PET-MAD-S 1.6 (machine-learned potential) gives In₂Al₃AsSb₄ (space group R3m, no. 160) a C44 of 21.40 GPa, a Hill-averaged Poisson ratio of 0.287, a Vickers hardness (empirical model) of 3.700 GPa, a polycrystalline P-wave velocity of 4.145 km/s, an isotropic aggregate VS of 2.263 km/s and a Debye temperature from elastic constants of 241.1 K.
BEEF-vdW gives SiSe₂ (space group C222₁, no. 20) an enthalpy of formation of -0.29 eV/atom. When SiSe2 (Ibam) is measured, the formation enthalpy is -180 kJ/mol (298 K, thermochemical tables).
PBE0 predicts that MgZn₃Cd₂S₂Se₄ (space group Cm, no. 8) has a calculated electronic band gap of 2.79 eV.
HSE06 hybrid DFT gives NaC₉H₇O₇ (space group P-1, no. 2) (uniaxially strained by -0.5% along [001]) a calculated electronic band gap of 4.36 eV.
r²SCAN+SOC gives CoPt5 (space group P4/mmm) a net magnetic moment μ of 0.53 μ_B/atom.
HSE06+D3 gives C₂H₅NO₂ (space group P1, no. 1) (at p = 4 GPa) a calculated minimum direct energy gap of 6.917 eV and an enthalpy relative to the P31 phase of -1.83 meV per atom.
GGA-PBEsol predicts that HfZr3TiO10 (space group R3m) has a direction-averaged hole mass mh (harmonic mean) of 0.853 m_e.
DFT-LDA predicts that Sc9In2GaN3 (space group P-3m1) has a calculated electronic band gap of 0.00 eV.
PET-OMat-S (machine-learned potential) gives LaAu₄Ag (space group F-43m, no. 216) a polycrystalline P-wave velocity of 3.021 km/s, an isotropic aggregate VS of 1.185 km/s and a Debye temperature from elastic constants of 145.4 K.
DFT-LDA gives UMn₄Al₈ (space group I4/mmm, no. 139) a net magnetic moment μ of 0.10 μ_B/atom.
LAK gives YbPdAs (space group P-62m) (at 4 GPa) (remark: doubtful: the pseudopotential, basis or grid may have caused an error) a DOS within ~0.2 eV of EF of 0.474 states/eV per atom.
r2SCAN meta-GGA gives Ga₄BPAs₄ (space group Imm2, no. 44) a conduction-band effective mass of 0.27 m_e.
HSE06 hybrid DFT gives Cd4GeSiO8 (space group P2/m) (+2.4% biaxial strain in the (010) plane) a calculated electronic band gap of 2.05 eV.
HSE12s gives Pb2SnHg2Se5 (space group I4mm) a calculated electronic band gap of 0.00 eV.
r2SCAN meta-GGA predicts that Mn4Fe3Ni (space group I4/mmm) has a calculated electronic band gap of 0.00 eV.
r2SCAN meta-GGA predicts that Mg₂Si (space group Pnma, no. 62) has a volume of 19.5 Å³ per atom. Experimentally, Mg2Si (Fm-3m) has a volume of 21.34 Å³/atom (diffraction).